First-principles data

formula; space group; case; expt.; theory; V/N [Å³ per atom]
ordered AlP0.5Sb0.5; #160; -; -; DFT (PBEsol); 25.1
LiSb2; Cmcm; +0.75% biaxial strain in the (100) plane; -; PET-OMat-S (machine-learned potential); 24.9
ruthenium iridium nickel silicide (Ru2IrNiSi8); #10; -0.5% biaxial strain in the (001) plane; -; r2SCAN meta-GGA; 14.5
thorium chromium boride (ThCr2B6); #71; -1% uniaxial strain along [001]; unstrained ThCr2B6 (Immm): volume 9.67 Å³/atom (diffraction); SevenNet-l3i5 (machine-learned potential); 9.5
TiAl; P-6m2; -1% biaxial strain in the (0001) plane; -; PET-OMat-S (machine-learned potential); 16.4
titanium tantalum silicide (TiTaSi4); #22; +1% biaxial strain in the (010) plane; -; DFT (PBEsol); 14.3
ordered Cd0.75Hg0.25S0.25Te0.75; #44; -; -; MACE-MPA-0 (machine-learned potential); 33.9
Ga2In3N4As; #44; -; -; DFT (PBEsol); 15.8
indium telluride (In2Te5); #87; +2.25% uniaxial strain along [001]; unstrained In2Te5 (C2/c): volume 35.19 Å³/atom (diffraction); DFT (PBEsol); 33.7
BiCuNF; #156; -; -; PET-MAD-S 1.6 (machine-learned potential); 17.0
wurtzite MgTe; #186; -; volume 33.00 Å³/atom (diffraction); DFT (PBE); 34.5
MnSiO4; #65; +1% biaxial strain in the (001) plane; -; DFT (PBE); 8.9
Mg6S5Se; #156; -; -; DFT (PBEsol); 23.1
VCr2As2I2; #12; +2.4% uniaxial strain along [001]; -; DFT (PBEsol); 22.7
Au-Ag compound AuAg; #221; -; -; DFT-LDA; 16.5
rock-salt KCl; Fm-3m; -3.6% biaxial strain in the (001) plane; unstrained KCl (Fm-3m): volume 31.08 Å³/atom (298 K, diffraction); PBE+D3(BJ); 29.0